PET-MAD-S 1.6 (machine-learned potential) run on O1 S2 Sc6 Se6 in Imm2, -3.6% equibiaxial strain in (001) finished: volume = 31.5 Å³ per atom
rVV10 run on Sn2MoSe2Te4 in P3m1 finished: volume = 29.1 Å³ per atom
DFT-r2SCAN run on Ir8 Ni3 in C2/m, under 2.5 GPa finished: volume = 13.3 Å³ per atom
rVV10 run on Nb1 Ru3 in P63/mmc finished: volume = 15.2 Å³ per atom
BEEF-vdW run on Co1 Ga5 Hf1 in P4/mmm finished: volume = 16.3 Å³ per atom
DFT-PBEsol run on TaNbFe4Pt2 in P4/mmm, spins ferromagnetic finished: volume = 13.3 Å³ per atom
DFT-r2SCAN run on MgHf2N in R-3m, started as R-3m finished: volume = 17.0 Å³ per atom
DFT-HSE06 run on Al1 Cu2 Ga4 In1 La2 in Pmm2 finished: volume = 20.1 Å³ per atom
BEEF-vdW run on ordered Ta2Se0.25S0.75 in I4mm finished: volume = 18.5 Å³ per atom
r2SCAN+D3(BJ) run on TiPt3S4Se4 in P3m1, at 1 GPa finished: volume = 19.7 Å³ per atom
DFT-r2SCAN run on As1 Rh1 Th1 in F-43m finished: volume = 22.8 Å³ per atom
r2SCAN+rVV10 run on Cl2 O1 W1 in C2/m, under 3 GPa finished: volume = 17.6 Å³ per atom
DFT-PBEsol run on Mo1 O12 Sc6 in R-3 finished: volume = 11.1 Å³ per atom
PBEsol+D3(BJ) run on RbKGeF6 in P312 finished: volume = 18.3 Å³ per atom
DFT-PBEsol run on Fe5 Si1 Sn2 in Cmmm, uniaxial [010] strain of +1.5% (remark: not the ground state) finished: volume = 12.6 Å³ per atom
DFT-PBEsol run on Al4 Co1 In1 in Pm finished: volume = 16.9 Å³ per atom
TM run on Li1 Pt2 V1 in P4/mmm finished: volume = 13.2 Å³ per atom
DFT-PBEsol run on Ni3AlS4 in I-42m finished: volume = 16.2 Å³ per atom
DFT-PBEsol run on V4Ir4Zn3Cu in I4mm finished: volume = 13.2 Å³ per atom
r2SCAN+rVV10 run on Bi2 Ge2 S5 in P-3m1, -1.2% equibiaxial strain in (0001) finished: volume = 22.9 Å³ per atom
DFT (LDA) run on Ag1 Hf1 Ti1 in I4mm finished: volume = 17.6 Å³ per atom
PET-MAD-S 1.6 (machine-learned potential) run on Ga4 Pb1 Sr2 Zn3 in P-4m2, uniaxial [110] strain of +0.8% finished: volume = 22.0 Å³ per atom
r2SCAN+D3(BJ) run on AgSb2F12 in P-1, -0.8% biaxial strain in the (001) plane finished: volume = 13.9 Å³ per atom [experiment: unstrained AgSb2F12 (P-1): volume 14.65 Å³/atom (diffraction)]
PET-OMat-S (machine-learned potential) run on As4 In7 P1 Sb2 in R3m, +3% equibiaxial strain in (10-10) finished: volume = 32.3 Å³ per atom
DFT (LDA) run on Cl1 Fe1 O4 W1 in Pmmn, parallel spins finished: volume = 16.0 Å³ per atom
PET-OMat-S+D3(BJ) (machine-learned potential) run on Ca2 Cl1 Cr1 O3 in P4/nmm finished: volume = 14.2 Å³ per atom
DFT-r2SCAN run on Mg4 S1 Se2 Te1 in I-42m finished: volume = 26.9 Å³ per atom
DFT-r2SCAN run on Cu4BeZnGe2Se6Te2 in Pm finished: volume = 22.3 Å³ per atom
MACE-MPA-0 (machine-learned potential) run on orthorhombic WP2 finished: volume = 14.6 Å³ per atom [experiment: volume 14.64 Å³/atom (diffraction)]
HSE06+D3 run on CS2 in Cmce, -0.8% biaxial strain in the (001) plane finished: volume = 29.4 Å³ per atom
DFT-HSE06 run on Cu1 In1 Pd2 in P4/mmm finished: volume = 15.4 Å³ per atom
MACE-MPA-0 (machine-learned potential) run on C1 Ge2 Si11 in Imm2 finished: volume = 19.2 Å³ per atom